First-principles data

NiO2 (space group P6_3mc) (biaxially strained by +0.75% in the (0001) plane) was studied in HSE06+D3, where its calculated E_g^dir equals 2.739 eV, its total energy per atom referenced to zero strain equals 1.603 meV/atom and its avg. in-plane stress (+ = tension) equals 3.448 GPa.
In3Al2N5 (space group I-4m2) was studied in HSE06 hybrid DFT, where its calculated E_g^dir equals 1.536 eV. Measurements on Al0.40In0.60N (alloy, P63mc) find an optical gap of 2.3 eV (film, 298 K, apparent gap, high residual carrier concentration, optical transmittance).
Within HSE06 hybrid DFT, chalcopyrite AgInSe2 (space group I-42d) is found to have a calculated E_g^dir of 0.982 eV. Experimentally, AgInSe2 (I-42d) has a band gap of 1.24 eV (chalcopyrite).
Within HSE06 hybrid DFT, chalcopyrite MgSiP2 (space group I-42d) (-1.5% uniaxial strain along [001]) is found to have a calculated E_g^dir of 1.917 eV. As measured, unstrained MgSiP2 (chalcopyrite, I-42d) has a band gap of 2.34 eV (UV-vis-NIR transmittance).
Within HSE06 hybrid DFT, Ca4LaB3O10 (space group Cm) (at a pressure of 10 GPa) is found to have a calculated E_g^dir of 6.493 eV.
ordered ZnSe0.2Te0.8 (space group Imm2) was studied in SCAN+rVV10, where its calculated E_g^dir equals 1.455 eV.
Within DFT (PBEsol), ordered CaAs0.5P3.5 (space group P1) is found to have a calculated E_g^dir of 0.735 eV.
Within DFT-LDA, ordered Cd0.2Hg0.2Zn0.6Te (space group Imm2) is found to have a calculated E_g^dir of 0.674 eV.